First-principles data

With PBE, we obtain for ordered Si$_{1.5}$Ge$_{0.5}$C in Cmc2$_{1}$, no. 36 a DOS within ~0.4 eV of E$_{F}$ of 0.176 states/eV per atom.

Calculations on cubic tetranickel nitride with LDA yield a net spin moment of 0.28 Bohr magnetons per atom.

Calculations on ordered GaTe$_{0.5}$Se$_{0.5}$ in P6$_{3}$mc, no. 186 with rev-vdW-DF2 yield a calculated E$_{g}$ (direct) of 0.334 eV. Measurements on GaTe0.5Se0.5 (alloy, monoclinic, C2/m) find a band gap of 1.8 eV (nanostructure, photoluminescence).

With WC, we obtain for Co (cobalt) in Fd$\bar{3}$m, no. 227 a net spin moment of 1.72 Bohr magnetons per atom. Measurements on Co (phase not stated) find a saturation moment per atom of 1.72 μB (saturation, low temperature).

With HSE06@PBE, we obtain for Ge$_{2}$AlTaO$_{6}$ in Fm$\bar{3}$m, no. 225 a calculated band gap of 3.20 eV.

With PET-OMat-S (machine-learned potential), we obtain for Al$_{2}$NP in P3m1, no. 156 (-1% equibiaxial strain in (0001)) (remark: without LO-TO splitting) a highest-frequency Γ mode without LO–TO splitting of 639 cm-1.

Calculations on BaH2 in Pnma (-2.4% uniaxial strain along [100]) with PBEsol yield a lowest optical-branch frequency at the BZ center (negative for an imaginary mode) of 62.29 cm-1, an average high-frequency dielectric constant of 4.682 and a polarization-averaged long-wavelength refractive index of 2.164.

With rev-vdW-DF2, we obtain for Lu2MnGeTe5 in P3m1 a net spin moment of 0.55 Bohr magnetons per atom.